Computed values

Q: What does SevenNet-l3i5 (machine-learned potential) give for ZnSiPAs (R3m, no. 160) ((0001) plane strained biaxially by -1%)?
A: The volume is 20.7 Å³ per atom.

Q: What does DFT (PBE) give for Cs₄ZnCl₆ (Im-3m, no. 229)?
A: The volume is 44.0 Å³ per atom.

Task: estimate the DFT (PBEsol) result for FeCoO2 (P4/mmm) (+0.75% biaxial strain in the (001) plane) (remark: not the ground state).
Answer: volume 9.4 Å³ per atom

Task: estimate the DFT (PBE) result for CoZn₂Te₃ (Imm2, no. 44).
Answer: volume 28.2 Å³ per atom

Q: What does DFT (PBE) give for Cs₂TiGe₃O₉ (P6₃/m, no. 176) ((0001) plane strained biaxially by -0.75%)?
A: The volume is 16.1 Å³ per atom.
When unstrained Cs2TiGe3O9 (P63/m) is measured, the volume is 15.46 Å³/atom (diffraction).

Q: What does SevenNet-l3i5 (machine-learned potential) give for CdZn₅SeTe₅ (P3m1, no. 156)?
A: The volume is 29.7 Å³ per atom.

Q: What does MACE-MPA-0+D3(BJ) (machine-learned potential) give for CdZnSe₂ (R3m, no. 160)?
A: The volume is 25.7 Å³ per atom.

Q: What does PET-OMAD-S (machine-learned potential) give for CuAlAsBr (I2₁2₁2₁, no. 24) ((001) plane strained biaxially by +0.8%)?
A: The volume is 23.3 Å³ per atom.

Task: estimate the PET-OMat-S (machine-learned potential) result for LaSbRu₂O₆ (R3, no. 146).
Answer: volume 12.4 Å³ per atom

Q: What does DFT (PBE) give for La₂AlGaO₆ (R-3, no. 148) (5 GPa)?
A: The volume is 11.3 Å³ per atom.

Q: What does DFT (PBE) give for GeSn₃O₈ (P-4m2, no. 115)?
A: The volume is 13.4 Å³ per atom.

Q: What does GFN1-xTB (tight binding) give for HfSi₅N₈ (Pm, no. 6) ((001) plane strained biaxially by +3.6%)?
A: The volume is 12.5 Å³ per atom.

Task: estimate the DFT (PBEsol) result for manganese nickel nitride (P-4m2, no. 115).
Answer: volume 10.5 Å³ per atom
Experimentally, Mn3NiN (Pm-3m) has a volume of 11.74 Å³/atom (diffraction).

Q: What does MACE-MPA-0+D3(BJ) (machine-learned potential) give for HfZr₂O₆ (I4/mmm, no. 139) (6 GPa)?
A: The volume is 10.8 Å³ per atom.

Q: What does DFT (PBEsol) give for SnGe3Si2N8 (Pm)?
A: The volume is 12.3 Å³ per atom.

Q: What does MACE-MPA-0 (machine-learned potential) give for VNbO₄ (Cmmm, no. 65) ((001) plane strained biaxially by +3%)?
A: The volume is 12.1 Å³ per atom.

Task: estimate the DFT-LDA result for PbSi₂ (P3m1, no. 156).
Answer: volume 25.3 Å³ per atom

Task: estimate the rev-vdW-DF2 result for Mo₂Co (Fm-3m, no. 225) (4 GPa).
Answer: volume 15.2 Å³ per atom

Q: What does PBE+SOC give for In2Si2O7 (Fd-3m)?
A: The volume is 9.9 Å³ per atom.
As measured, In2Si2O7 (C2/m) has a volume of 11.89 Å³/atom (300 K, diffraction).

Task: estimate the MACE-MPA-0 (machine-learned potential) result for GaScN₂ (P-4m2, no. 115).
Answer: volume 13.1 Å³ per atom

Task: estimate the DFT (PBEsol) result for In₂Ga₂AlP₅ (R3m, no. 160) ((0001) plane strained biaxially by -3.6%).
Answer: volume 21.1 Å³ per atom

Task: estimate the PET-OMAD-S (machine-learned potential) result for LaHg3 (Pm-3m).
Answer: volume 25.6 Å³ per atom

Task: estimate the MACE-MPA-0 (machine-learned potential) result for FeCo₃PtNi₃ (P-4m2, no. 115) ([001] axis strained uniaxially by +1.6%).
Answer: volume 11.8 Å³ per atom

Task: estimate the DFT (PBEsol) result for In₃Ga₂AlN₆ (P3m1, no. 156) ([11-20] axis strained uniaxially by +1.5%).
Answer: volume 13.3 Å³ per atom